DFT results

Q: What does r2SCAN give for CuPdS2 (Pmna) (on the lattice of PtCuS2)?
A: The phonon-limited resistivity at 300 K is 31.2 μΩ cm.

Task: estimate the HSE06 result for wurtzite InP.
Answer: theoretical band gap 1.44 eV
Measurements on InP (P63mc) find a band gap of 1.42 eV (nanostructure, 300 K, photoluminescence).

Q: What does optPBE-vdW give for BIn2NP2 (Cm)?
A: The theoretical band gap is 0.00 eV.

Q: What does HSE06 give for InAlMo2O8 (P-3m1) (+0.5% biaxial strain in the (0001) plane)?
A: The theoretical smallest direct gap is 4.125 eV.